Computed values

In the lab, BAs (F-43m) shows a highest zone-centre phonon of 698 cm⁻¹ (zinc blende, single crystal, 294 K, Raman spectroscopy). When zincblende boron arsenide is calculated with HSE06, the frequency of the most intense IR-active phonon with the HSE06 hybrid functional is 719 cm^-1, the band strength A of the most intense infrared absorption with the HSE06 hybrid functional is 62 km/mol per formula unit, the volume-normalized sum of all IR mode intensities calculated with HSE06 is 2.28 km/mol per Å³, the strongest IR line intensity normalized to the sum of all IR intensities, calculated with HSE06 is 100 % and the maximum phonon frequency ω_max at Γ (HSE06, no NAC) is 719 cm^-1. In experiments on SbI3 (R-3), the highest zone-centre phonon is 177 cm⁻¹ (powder, Au mode, dispersed in Nujol, infrared absorption). When rhombohedral antimony triiodide (space group R3̄, rhombohedral) is calculated with HSE06+D3, the frequency of the most intense IR-active phonon with the HSE06 hybrid functional is 86 cm^-1, the band strength A of the most intense infrared absorption with the HSE06 hybrid functional is 573 km/mol per formula unit, the volume-normalized sum of all IR mode intensities calculated with HSE06 is 6.20 km/mol per Å³, the strongest IR line intensity normalized to the sum of all IR intensities, calculated with HSE06 is 60 % and the maximum phonon frequency ω_max at Γ (HSE06, no NAC) is 173 cm^-1.